Calculated properties

* LaYO4 (Cm): DFT-r2SCAN (remark: without LO-TO splitting) top zone-centre optical mode 853 cm⁻¹
* tetragonal SnGeO$_2$ (P4/nmm): DFT (LDA) (remark: without LO-TO splitting) top zone-centre optical mode 544 cm⁻¹
* MgYScNi2 (I-4m2): DFT-PBEsol (remark: without LO-TO splitting) top zone-centre optical mode 340 cm⁻¹
* trigonal Ge$_5$Si (P-3m1): DFT-r2SCAN (remark: without LO-TO splitting) top zone-centre optical mode 396 cm⁻¹
* orthorhombic TaHf$_2$Si$_6$ (C222): SevenNet-0 (machine-learned potential) (remark: without LO-TO splitting) top zone-centre optical mode 346 cm⁻¹
* trigonal YCsS$_2$O$_8$ (P-3m1), on the lattice of CsScS2O8: DFT-r2SCAN (remark: without LO-TO splitting) top zone-centre optical mode 1309 cm⁻¹
* tetragonal BiIn (I4/m): DFT-PBEsol (remark: without LO-TO splitting) top zone-centre optical mode 105 cm⁻¹
* CaB2C2 (Pnnm): DFT (LDA) (remark: without LO-TO splitting) top zone-centre optical mode 1116 cm⁻¹
* hexagonal Co$_3$ZnGe$_2$ (P6/mmm): DFT-PBEsol (remark: without LO-TO splitting) top zone-centre optical mode 333 cm⁻¹
* monoclinic AlWS$_4$ (C2/m): DFT-r2SCAN (remark: without LO-TO splitting) top zone-centre optical mode 461 cm⁻¹
* SrSi2-type BaSi$_2$, +2.4% biaxial strain in the (001) plane: PET-OMat-S (machine-learned potential) (remark: without LO-TO splitting) top zone-centre optical mode 321 cm⁻¹ [expt.: BaSi2 (orthorhombic, Pnma): highest zone-centre phonon 486 cm⁻¹ (film, Raman microscopy)]
* rhombohedral ZrBi$_2$BaO$_6$ (R-3), at 3 GPa: DFT-r2SCAN (remark: without LO-TO splitting) top zone-centre optical mode 659 cm⁻¹
* orthorhombic NiIrMo$_2$ (Pmmm): BEEF-vdW (remark: without LO-TO splitting) top zone-centre optical mode 233 cm⁻¹
* wolframite TaInO$_4$ (P2/c): DFT-r2SCAN (remark: without LO-TO splitting) top zone-centre optical mode 820 cm⁻¹ [expt.: highest zone-centre phonon 829 cm⁻¹ (powder, Raman scattering)]
* wurtzite-stannite CdCu$_2$SiS$_4$, at 5 GPa: DFT-PBEsol (remark: without LO-TO splitting) top zone-centre optical mode 545 cm⁻¹
* tetragonal CaSrSb (I4/mmm), at 2 GPa: DFT-r2SCAN (remark: without LO-TO splitting) top zone-centre optical mode 225 cm⁻¹